Calculated properties

MoMnFeAl in P4mm was studied in LDA, where its volume equals 12.0 Å³/atom.

Within HSE06, InNbO4 in F-43m is found to have a volume of 29.1 Å³/atom. When InNbO4 (P2/c) is measured, the volume is 11.96 Å³/atom (diffraction).

Within r²SCAN, CsKAuBi in Ama2 is found to have a volume of 40.6 Å³/atom.

Within PBEsol, Y3ZnAlIn in I4/mmm is found to have a volume of 23.4 Å³/atom.

Hf$_{2}$GaC in P6$_{3}$/mmc was studied in r2SCAN+SOC, where its volume equals 16.2 Å³/atom.

Within PBEsol, RbKSeS in P3m1 is found to have a volume of 33.4 Å³/atom.

Within PET-OMAD-S (machine-learned potential), Na2SnSTe2 in P3m1 is found to have a volume of 26.8 Å³/atom.

Within r2SCAN+rVV10, red lead in Pbam is found to have a volume of 16.5 Å³/atom. When Pb3O4 (P42/mbc) is measured, the volume is 18.20 Å³/atom (293 K, diffraction).